DFT results

Calculations on C20H20S2 [P-1] (at a pressure of 0.5 GPa) with TASK yield a calculated electronic band gap of 3.23 eV.
With OFR2, we obtain for Pb5Sn2Te7 (lead tin telluride) [Immm] (ordered Immm structure with 29% unlike-atom pairs) a calculated electronic band gap of 0.65 eV.
Calculations on Ba2Mo3O8 (barium molybdenum oxide) [C2/m] with PBEsol+DMFT yield a largest screened d-shell local moment in the paramagnetic phase of 2.579 Bohr magnetons and a maximum equal-time d-shell moment of 2.806 Bohr magnetons.
Calculations on the Ni-Mo compound NiMo8 [I4/mmm] with PET-OMat-S (machine-learned potential) (remark: without LO-TO splitting) yield a highest Γ-point phonon frequency of 239 cm-1.
With DFT-LDA, we obtain for VZrPt2S8 (vanadium zirconium platinum sulfide) [P3m1] a magnetic moment of 0.09 Bohr magnetons per atom.
Calculations on Y2CuGe6 [Amm2] (-2% uniaxial strain along [010]) with DFT (r2SCAN) yield a lattice parameter a of 4.113 Å, a cell length b of 3.924 Å, a lattice parameter c of 21.42 Å, a mass density of 6.506 g/cm³, an average nearest-neighbor distance of 2.538 Å and a shortest Ge–neighbor distance in the first coordination shell of 2.312 Å. Measurements on Y2CuGe6 (Amm2) find a = 4.107, b = 3.995, c = 20.937 Å (polycrystal, powder X-ray diffraction, on the paper's own axes).
With hybrid DFT (HSE06), we obtain for the Ag-Cu-Au compound Ag2CuAu9 [C2/m] (+0.75% (100) biaxial strain) a density of states within about 0.4 eV of the Fermi energy of 0.222 states/eV per atom, an E_strain of 1.137 meV atom⁻¹ and a mean biaxial stress (tension positive) of 1.367 GPa.
With LC-ωPBE, we obtain for Cu2MgSiSSe3 [Cm] (on the lattice of Cu2MnSiSSe3) a reflectance (589 nm) of 11.77 %, an index of refraction n for 589 nm light of 2.045, an imaginary refractive index (589 nm) of 0.000, an index of refraction n for 193 nm light of 2.406 and an imaginary refractive index (193 nm) of 0.000.
With hybrid DFT (HSE06), we obtain for LiYTi2O6 (lithium yttrium titanium oxide) [R3] (uniaxially strained by +0.5% along [11-20]) (remark: doubtful) an electron effective mass of 2.32 m_e.
Calculations on BaAs2O4 [R-3m] with r2SCAN+D3(BJ) yield an average volume per atom of 16.8 A^3/atom.
With PET-OMAD-S (machine-learned potential), we obtain for rock-salt InP [Fm-3m] an average volume per atom of 20.4 A^3/atom. When InP (F-43m) is measured, the volume is 25.27 Å³/atom (diffraction).
With DFT (r2SCAN), we obtain for Ca5Te4Se [C2/m] a hole effective mass (harmonic mean over directions) of 0.382 m_e.